Simulation summary

PET-MAD-S 1.6+D3(BJ) (machine-learned potential) run on ordered GaAs0.5Sb0.5 (space group Pmn2_1) finished: volume = 25.3 Å³/atom
HSE run on Bi4Sc5Se, (001) film, ~15 Å thick, indexed on the ordered crystal's axes, outermost Bi replaced by As finished: density of states within about 0.2 eV of the Fermi level = 0.217 states/eV per atom
optPBE-vdW run on ordered Mg2.5Zn0.5Ga2 (space group P4/mmm), neutral zinc-on-gallium antisite (ZnGa) (site 2 of 2), cell size N_atoms = 40 finished: density of states within about 0.4 eV of the Fermi level = 0.360 states/eV per atom
DD-r²SCANH run on Zn2KBO3Br2 (space group R32) finished: calculated widest gap near the Fermi level = 7.469 eV, calculated gap between filled and empty levels = 7.469 eV [experimental value: optical gap = 5.93 eV (UV absorption)]
PET-OMat-S (machine-learned potential) run on Ta2V3Rh (space group P63/mmc), Ti substituting for Ta, 1 in 12 finished: substitution energy = -0.04 eV
r²SCAN+D3(BJ) run on TiHfGe2O8 (space group P2), neutral hydrogen in an interstitial position (H_i), 24-atom supercell, referenced to the pure elements finished: formation energy = 1.14 eV
GGA-PBEsol run on Cu4Co3 (space group I4mm) finished: volume = 10.9 Å³/atom
GGA-PBEsol run on Sn2Ni3CuAu (space group Cm) (remark: without LO-TO splitting) finished: highest zone-center phonon = 276 cm-1
r²SCAN run on ZrS (space group P4/nmm), substitutional magnesium impurity at the zirconium site (MgZr), 5% Mg doping finished: density of states within about 0.4 eV of the Fermi level = 0.525 states/eV per atom
mTASK run on FeSi2 (space group P4/mmm), Co substituting for Fe, 12.5% Co (remark: doubtful) finished: density of states within about 0.4 eV of the Fermi level = 0.251 states/eV per atom, spin polarisation near the Fermi level = 37.71 %, net spin moment of the cell = 1.867 μB, largest spin moment on one atom = 0.738 μB
r²SCAN run on Rh2Mo (space group Pnma), substitutional iron impurity at the rhodium site (FeRh) (site 1 of 2), 1/16 substitution finished: lattice constant a = 4.743 Å, lattice constant b = 4.320 Å, lattice constant c = 8.238 Å, mean distance from the doped site to its 12 nearest neighbours = 2.682 Å, change in volume per atom = -0.925 %
optPBE-vdW run on Au5Y (space group F-43m), substitutional nickel impurity at the gold site (NiAu) (6-fold site), 5% Ni doping finished: density of states within about 0.4 eV of the Fermi level = 0.484 states/eV per atom